compound	symmetry	case	functional	result	experimental value
delafossite ScCuO2 (11-20) surface	R-3m	t_film = 9.6 Å	HSE06	calculated min. direct gap 3.643 eV	bulk ScCuO2 (3-layer polytype, R-3m): optical gap 3.88 eV (powder, UV-vis absorption spectra)
ordered PtS0.8SeTe0.2	P3m1	In_Pt (site 3 of 5), substitution level 1/15	r2SCAN+D3(BJ)	calculated HOMO-LUMO gap 0.000 eV	-
ZrBi intermetallic	P4/nmm	-	HSE06	N(E) within ~0.4 eV of EF 0.442 states/eV per atom	-
UPdIn intermetallic	P-62m	Ni_Pd (next to 6 In and 3 U), 16.7% Ni doping	PBEsol	lattice parameter a 7.143 Å; c-axis lattice parameter 4.182 Å; mean distance between the dopant and its 9 nearest neighbours 2.780 Å; relative change in mean atomic volume -1.534 %	-